Calculated properties

In₅N₂P₂As (R3m, No. 160) by HSE06 → E_f 0.0 eV/atom
Cu5Au (P2/m) by LDA (VWN) → theoretical E_gap 0.0 eV
W₃N₂ (R3̄m, No. 166) by PBEsol → E_f -0.4 eV/atom
IrCoCuAl (F4̄3m, No. 216) by PBEsol → DOS within ~0.2 eV of E_F 1.044 states/eV per atom, ⟨v_F⟩ 2.736 10⁵ m/s, spin polarization near E_F -60.42 %, modulus of rigidity (Hill average) 78.52 GPa, Young's modulus (Voigt–Reuss–Hill average) 210.0 GPa, elastic constant C11 256.0 GPa
Bi₂Sb₄O₈Se (P1̄, No. 2) by PBEsol → static ε_r 35
Co₄Al₃Ge (P4/mmm, No. 123), (001) plane strained biaxially by -1% by r2SCAN → DOS within ~0.2 eV of E_F 0.314 states/eV per atom, spin polarization near E_F 53.82 %, largest on-site spin moment 0.783 Bohr magnetons, energy relative to the unstrained structure 2.148 meV per atom, average in-plane stress (tensile positive) -3.076 GPa
Co₄AgRuAl₄ (P2/m, No. 10) by PBEsol → net magnetization 0.5 μB/atom
ordered Rb₀.₅K₁.₅N₂F (Cm, No. 8), at p = 15 GPa by LDA → theoretical E_gap 0.0 eV
Pd₃TeS₂Se₃ (P3m1, No. 156) by MGGAC → DOS within ~0.2 eV of E_F 0.363 states/eV per atom
ordered InAs₀.₇₅Sb₀.₂₅ (P4̄m2, No. 115) by MS-B86bl → E_f -0.2 eV/atom
ZrGe (Pnma) by r2SCAN → theoretical E_gap 0.0 eV; vs experimental value: band gap 0 eV (metallic, no gap)
HgTe (P3221) by PBEsol (remark: doubtful) → ε_∞ (isotropic average) 19.98, directionally averaged lattice thermal conductivity κ_L at 300 K 0.387 W/mK, lattice contribution to the thermal conductivity normal to the c axis at 300 K 0.350 W/mK, lattice contribution to the c-axis thermal conductivity at 300 K 0.462 W/mK, Tr(κ_L)/3 at 300 K with zero isotopic mass variance 0.388 W/mK, orientationally averaged refractive index in the long-wavelength limit 4.470; vs experimental value: HgTe (F-43m): electronic permittivity 14 (reststrahlen reflectivity), thermal conductivity 2.5 W/(m K) (300 K), thermal conductivity 2 W/(m K) (298 K, undoped), refractive index 3.7; HgTe (sphalerite, F-43m): thermal conductivity 2 W/(m K) (300 K)